[LDA] Mo2RuIr5Al4 [I4/mmm, tetragonal], +1.6% uniaxial deformation along [100], cell otherwise fixed: electronic density of states near the Fermi level (within about 0.4 eV) = 0.334 states/eV per atom
[PBEsol] Ta2CrRu [Fm-3m, cubic], cell parameters taken from Ta2WRu: electronic density of states near the Fermi level (within about 0.2 eV) = 0.309 states/eV per atom, avg. Fermi velocity vF = 4.137 10⁵ m/s, largest single-site spin moment (m_max) = 0.000 Bohr magnetons
[HSE06] BaCa4Mg [P4/mmm, tetragonal]: cell volume per atom = 43.5 A^3/atom
[SCAN] TiMoAu [P4/nmm, tetragonal]: formation enthalpy = -0.45 eV atom⁻¹
[r2SCAN+rVV10] MnFe2Ga3 [Cmmm]: cell volume per atom = 13.1 A^3/atom
[HSE06] NiAs-type ScTe [P63/mmc, hexagonal], uniaxial strain ε = -1.5% along [11-20]: cell volume per atom = 25.2 A^3/atom
[r2SCAN] GaAlNP [P-4m2, tetragonal]: formation enthalpy = -0.60 eV atom⁻¹
[AM05] ilmenite-type LiNbO3, (0001) plane strained biaxially by +1%: relative permittivity εr (electronic contribution, averaged over directions) = 4.476, orientationally averaged refractive index in the long-wavelength limit = 2.116, birefringence Δn (ne − no) = -0.448 [experimental value: unstrained LiNbO3 (R3c): electronic permittivity = 4.5 (single crystal, at 1060 nm, square of refractive index at 1.06 um), refractive index = 2.3 (at 488 nm, 298 K), size of the birefringence = 0.0898 (single crystal, at 650 nm)]
[PBEsol] RuCo2Ni2 [R-3m, rhombohedral]: cell volume per atom = 11.2 A^3/atom
[PBEsol] Zn2PN3 [Cmc21, orthorhombic], uniaxial strain ε = -1% along [100]: cell volume per atom = 10.3 A^3/atom
[PBEsol] HfPdAl2 [P4/mmm], on the lattice of HfPdGa2: electrical resistivity at 300 K = 12.8 μΩ-cm
[HSE06] B20 RuGe [P213], +0.5% uniaxial strain along [110]: calculated energy gap = 0.63 eV [experimental value: unstrained RuGe (B20 cubic, P213): band gap = 0.15 eV (ceramic, electrical resistivity)]
[r2SCAN+D3(BJ)-ATM] K2ScTlI6 [R3]: calculated energy gap = 2.53 eV
[r2SCAN+D3(BJ)-ATM] RbKInF5 [Pmmm, orthorhombic] (remark: doubtful): harmonic mean of the directional hole effective masses = 3.729 m_e
[MACE-MPA-0 (machine-learned potential)] LuZr2N3 [I4/mmm, tetragonal]: G_VRH = 147.2 GPa, Hill-averaged Young's modulus = 363.6 GPa, c11 = 428.1 GPa, c12 = 157.5 GPa, c13 = 104.1 GPa, c33 = 473.8 GPa
[PET-OMAD-S (machine-learned potential)] ordered Sc0.5Al0.5N [Pmn21, orthorhombic]: mean κ_lat (T = 300 K) = 52.17 W m⁻¹ K⁻¹, direction-averaged lattice contribution to the thermal conductivity at 300 K with every element isotopically pure = 52.20 W m⁻¹ K⁻¹
[r2SCAN] HfNi2Cu [P4/mmm]: cell volume per atom = 13.3 A^3/atom
[PBEsol] Sr2Ag2SeTeF2 [P4mm, tetragonal]: c13 = 44.25 GPa, c33 = 66.29 GPa, c44 = 31.50 GPa, ν_VRH = 0.299, longitudinal sound speed in the polycrystalline material = 3.796 km s⁻¹, shear sound speed (polycrystalline) = 2.032 km s⁻¹
[AM05] MoCoSi [P-62m, hexagonal]: formation enthalpy = -0.52 eV atom⁻¹
[PBEsol] NbVN [P31m, trigonal]: incompressibility = 277 GPa
[PBEsol] ScTiRh4Ge4 [Cmmm]: calculated energy gap = 0.00 eV
[PBEsol] Hf2Pd3Ag [P4mm, tetragonal]: electronic density of states near the Fermi level (within about 0.4 eV) = 0.413 states/eV per atom
[r2SCAN] FeNbO4 [Cmmm, orthorhombic] (remark: not the ground state): formation enthalpy = -2.34 eV atom⁻¹
[r2SCAN] Zn2SeTe [I-42d]: mean κ_lat (T = 300 K) = 10.83 W m⁻¹ K⁻¹, in-plane (⊥ c) lattice thermal conductivity at 300 K = 10.85 W m⁻¹ K⁻¹, lattice thermal conductivity κL along c at 300 K = 10.79 W m⁻¹ K⁻¹, direction-averaged lattice contribution to the thermal conductivity at 300 K with every element isotopically pure = 11.28 W m⁻¹ K⁻¹